First-principles data

Task: estimate the GGA-PBEsol result for Na₂Nb₄O₁₁ (C2/m) (remark: doubtful).
Answer: directionally averaged hole effective mass (harmonic mean) 3.361 m₀

Q: What does GGA-PBE give for HfGe2SiO8 (P3)?
A: The atomic volume is 19.3 Å3/atom.

Q: What does GGA-PBE give for NiAuIn2 (C2/m) (remark: doubtful: it includes the strain energy of another functional's geometry)?
A: The formation energy is -0.13 eV per atom.

Q: What does GGA-PBE give for GeSn₅ (P3m1) (-4.5% uniaxial strain along [0001])?
A: The DOS near EF (about ±0.2 eV) is 0.101 states/eV per atom.

Q: What does GGA-PBEsol give for Y3CdAlS7 (P63) (+1.5% biaxial strain in the (0001) plane) (remark: doubtful)?
A: The directionally averaged hole effective mass (harmonic mean) is 0.998 m₀.

Task: estimate the GGA-PBE result for wurtzite CdS (P63mc).
Answer: electron band mass 0.12 m₀
Experimentally, it has an electron mass of 0.21 m_e (average weighted mass).

Task: estimate the PET-OMat-S (machine-learned potential) result for Sr₄Pb₃ (I4̄3d) (remark: without LO-TO splitting).
Answer: top zone-centre optical mode 110 cm⁻¹

Q: What does MACE-MPA-0 (machine-learned potential) give for ordered Y₂Mg₀.₅Zn₀.₅Se₄ (F4̄3m) (at 0.5 GPa)?
A: The atomic volume is 27.9 Å3/atom.

Task: estimate the PET-MAD-S 1.6 (machine-learned potential) result for MgHfSi₂O₇ (C2) (+2.4% biaxial strain in the (010) plane).
Answer: atomic volume 11.7 Å3/atom

Q: What does PET-OMAD-S (machine-learned potential) give for TiSSe (P-6m2) (P-6m2 order with 50% unlike pairs) (remark: doubtful: it includes the strain energy of another functional's geometry)?
A: The formation energy is -1.11 eV per atom.

Q: What does r²SCAN give for CrTaAs₂Cl₂ (P6̄m2) (remark: doubtful: it includes the strain energy of another functional's geometry)?
A: The formation energy is -0.39 eV per atom.

Task: estimate the GGA-PBE result for ordered Ge₀.₇Si₀.₃ (Imm2) (remark: doubtful).
Answer: electron band mass 0.26 m₀

Task: estimate the AM05 result for wurtzite indium nitride (P6₃mc).
Answer: atomic volume 15.5 Å3/atom
Experiment gives InN (P63mc) a volume of 15.39 Å³/atom (diffraction).

Task: estimate the GGA-PBEsol result for In₆GaSbAs₆ (R3m).
Answer: atomic volume 28.3 Å3/atom

Q: What does PET-OMat-S (machine-learned potential) give for FeGa2S4 (P-42m) (remark: not the ground state)?
A: The K0 is 48 GPa.

Task: estimate the HSE03 result for ordered CsNiCl₁.₅I₁.₅ (Cm) (spins ferromagnetic).
Answer: largest atomic spin magnetic moment 1.593 Bohr magnetons

Task: estimate the SevenNet-l3i5 (machine-learned potential) result for Li3Al2Bi2 (C2/m) (+2% biaxial strain in the (010) plane, other dimensions held) (remark: doubtful: it relaxed to a cell whose proportions differ from the given one's by over 8%).
Answer: elastic strain energy 4.534 meV/atom and mean biaxial stress (tension positive) 1.417 GPa

Q: What does MACE-MPA-0 (machine-learned potential) give for La₂GaScO₆ (P4/mmm) (remark: without LO-TO splitting)?
A: The top zone-centre optical mode is 711 cm⁻¹.

Q: What does GGA-PBEsol give for ordered Hf₀.₇₅Zr₀.₂₅N (C2/m) (+1% uniaxial strain along [001])?
A: The DOS near EF (about ±0.2 eV) is 0.301 states/eV per atom, the elastic strain energy is 1.276 meV/atom and the uniaxial stress (+ tensile, − compressive) is 3.584 GPa.

Q: What does GGA-PBEsol give for ordered Cd₀.₄Zn₀.₆S₀.₆Se₀.₄ (R3m)?
A: The atomic volume is 22.6 Å3/atom.

Q: What does GGA-PBE give for HfSiC₂ (R3m) (+2.25% biaxial strain in the (0001) plane, other dimensions held) (remark: without LO-TO splitting)?
A: The top zone-centre optical mode is 733 cm⁻¹.

Task: estimate the GGA-PBEsol result for ordered Mg₀.₅Hg₀.₅S (R3m).
Answer: single-crystal elastic constant C13 40.81 GPa, single-crystal elastic constant C33 86.37 GPa, single-crystal elastic constant C44 14.05 GPa, νH 0.372, vL (polycrystal) 3.997 km s⁻¹ and polycrystalline transverse sound velocity 1.804 km s⁻¹

Task: estimate the HSE06@PBE result for kalsilite (KAlSiO4) (P63).
Answer: calculated lowest direct bandgap 6.267 eV

Q: What does r²SCAN give for Sc3GaN4 (Cmmm)?
A: The calculated energy band gap is 0.89 eV.